formula	space group	method	remark	volume [Å³ per atom]	observed
ordered TaTe₂.₅Se₁.₅	Pm, No. 6	MACE-MPA-0 (machine-learned potential)	-	27.3	-
TaW7	P-4m2	DFT-PBEsol	-	16.2	-
FeZn	P4/mmm, No. 123	MACE-MPA-0 (machine-learned potential)	-	12.8	-
CaAg₂GeS₄	I222, No. 23	DFT-PBEsol	-	20.9	-
ordered Al₀.₅Ga₁.₅S₂Se	Cm, No. 8	DFT-PBEsol	-	24.5	-
V₃PO₇	R3m, No. 160	hybrid DFT (HSE06)	-	11.6	-
ScRhPtIn	I-4m2	MACE-MPA-0 (machine-learned potential)	-	17.2	-
Y₂O₂Se	I4/mmm, No. 139	SevenNet-l3i5 (machine-learned potential)	-	18.1	-
WPt12	Im-3	MACE-MPA-0 (machine-learned potential)	-	16.2	-
PbSn₅SeS₅	P1, No. 1	DFT-PBEsol	-	24.4	-
Rb₂MgCl₂Br₂	I4/mmm, No. 139	hybrid DFT (HSE06)	-	31.3	-
2H-InAs	-	r²SCAN+rVV10	-	28.1	InAs (F-43m): volume 27.79 Å³/atom (diffraction)
Mg6Sn5Bi	Immm	PET-OMat-S (machine-learned potential)	-	24.6	-
Y6PdPtAg4	I4/mmm	MACE-MPA-0 (machine-learned potential)	-	23.4	-
Cs₃Rb₂CuSb₂	R-3m, No. 166	BLYP	-	46.5	-
HfZrTaTe₆	Cm, No. 8	rVV10	-	30.9	-
Co₇Rh	Imm2, No. 44	DFT (r2SCAN)	-	11.2	-
KHfO₃	C2/c, No. 15	SevenNet-l3i5 (machine-learned potential)	-	17.2	-
TiNi₂Cu	Pmmn, No. 59	r²SCAN+rVV10	-	11.7	-
ordered Mg₀.₅Zn₀.₅Pt₃	Fm-3m, No. 225	DFT (LDA)	-	14.5	-
L21 TaNi₂Al	-	r²SCAN+rVV10	-	13.0	-
ordered In₀.₅Ga₀.₅Se	Pmm2, No. 25	HSE06+D3	-	27.7	-
BaAu₂F₁₂	P-4m2, No. 115	HSE06+D3	-	17.8	-
CuGeO₃	C2/m, No. 12	rVV10	not the ground state	11.9	CuGeO3 (Pmma): volume 11.95 Å³/atom (diffraction)